Simulation summary

- cubic yttrium hexaboride (space group #221): LDA electronic density of states near the Fermi level (within about 0.2 eV) 0.116 states/eV per atom
- cubic BaSrTiSnO6 (space group #216), -3% biaxial strain in the (001) plane: LDA D_calc 6.718 g cm⁻³, average distance from each atom to its closest neighbor 2.078 Å, minimum first-shell coordination distance d_min of Ba 2.726 Å, d_max from Ba to its first coordination shell 2.798 Å, ε_zz (z normal to the (001) plane) 2.074 %
- triclinic NaLiCu2O4 (space group #2): GGA-PBE effective mass of electrons 0.81 m_0
- β-TiBr3 (space group P63/mcm), +2.4% biaxial strain in the (0001) plane: LDA volume 25.4 A^3/atom; vs experimental value: unstrained TiBr3 (R-3): volume = 28.21 Å³/atom (diffraction)